First-principles data

Hf5C2N3 (R-3m); PET-MAD-S 1.6 (machine-learned potential) (remark: without LO-TO splitting); highest Γ-point phonon frequency: 605 cm^-1
Al2LuO6Y (I-42m, #121); PET-OMat-S (machine-learned potential) (remark: without LO-TO splitting); highest Γ-point phonon frequency: 782 cm^-1
AlGa3Bi4 (P-43m); PET-MAD-S 1.6 (machine-learned potential) (remark: without LO-TO splitting); highest Γ-point phonon frequency: 277 cm^-1
stishovite (SiO2) (P42/mnm); PBEsol (remark: without LO-TO splitting); highest Γ-point phonon frequency: 926 cm^-1 [lab value: highest zone-centre phonon 967 cm⁻¹ (rutile (stishovite), Raman scattering)]
Ru2TaTi (Fm-3m, #225); PBEsol (remark: without LO-TO splitting); highest Γ-point phonon frequency: 221 cm^-1
Al2AsP (R3m, #160); SevenNet-l3i5+D3(BJ) (machine-learned potential) (remark: without LO-TO splitting); highest Γ-point phonon frequency: 421 cm^-1
BaHfO6SrTi (Pmmm, #47); MACE-MPA-0+D3(BJ) (machine-learned potential) (remark: without LO-TO splitting); highest Γ-point phonon frequency: 774 cm^-1
CRe2ScSi (Cmcm, #63); PET-OMat-S (machine-learned potential) (remark: without LO-TO splitting); highest Γ-point phonon frequency: 929 cm^-1